DFT results

RuPtAl2 (space group Fm-3m), Ga substituting for Al, 25% Ga by r2SCAN => unit-cell parameter a 6.023 angstrom, average distance from the impurity site to the 8 nearest atoms 2.612 angstrom, relative change in mean atomic volume 0.819 %
(010)-oriented IrNiGaBi surface (space group Pmn21, #31), 10.5-Å-thick slab by PBEsol => density of electronic states g(E) within roughly 0.2 eV on either side of the Fermi level 0.661 states/eV per atom
ScNbH2 (space group Pmmm, #47), neutral hydrogen interstitial, 32 atoms per supercell by PBE => density of electronic states g(E) within roughly 0.4 eV on either side of the Fermi level 0.441 states/eV per atom
CdHgZnSe3 (space group Imm2), neutral Cd vacancy, 30-atom cell, from the pure elements by PBEsol => defect formation energy 2.9 eV
Mg8LaPr3 (space group P-4m2, #115) by PET-OMat-S (machine-learned potential) => ΔEf -0.1 eV/atom
(0001)-oriented ilmenite-type zinc metastannate surface (space group R-3, #148), 4.8-Å-thick slab by PBE => CBM depth below vacuum 4.4 eV
(101)-oriented copper(II) oxide surface (space group P42/mmc, #131), 10.3-Å-thick slab by PBEsol => density of electronic states g(E) within roughly 0.2 eV on either side of the Fermi level 0.615 states/eV per atom
graphite (carbon) (space group P63/mmc, #194), two-dimensional structure, 2 layers thick by LDA => electron work function 4.6 eV; vs measured: C (graphene monolayer on H-terminated SiC, P63/mmc): work function = 4.79 eV (monolayer, film, frequency-modulated Kelvin probe force microscopy)
SnSi4C5 (space group P3m1, #156), neutral vacancy on the silicon sublattice (site 1 of 4), 30-atom supercell, elemental reference states by PBE => defect formation energy 6.8 eV
(110)-oriented HZO surface (space group I41/a, #88), 7.1-Å-thick slab by RPBE => E_vac − E_VBM 5.6 eV
2H-aluminium phosphide by PBEsol => atomic volume 21 Å³ per atom
(010)-oriented AgAl3 surface (space group C2/m, #12), 8.9-Å-thick slab by EAM (force field) => specific surface energy 1.1 J/m^2
orthorhombic magnesium silicon nitride, silver replacing magnesium, 1 of 8 replaced by HSE06+D3(BJ) (remark: doubtful) => cell spin magnetic moment 0.998 μ_B
Pb4SSe3 (space group Pmmm, #47) by PBE0@PBE => theoretical largest Eg near the Fermi energy 1.102 eV, theoretical energy separation between the highest filled and lowest empty states 1.102 eV
C15 HfNi2 (space group Fd-3m) by PBE => density of electronic states g(E) within roughly 0.4 eV on either side of the Fermi level 0.765 states/eV per atom
indium monotelluride (space group Fm-3m, #225) by PBE => density of electronic states g(E) within roughly 0.4 eV on either side of the Fermi level 0.435 states/eV per atom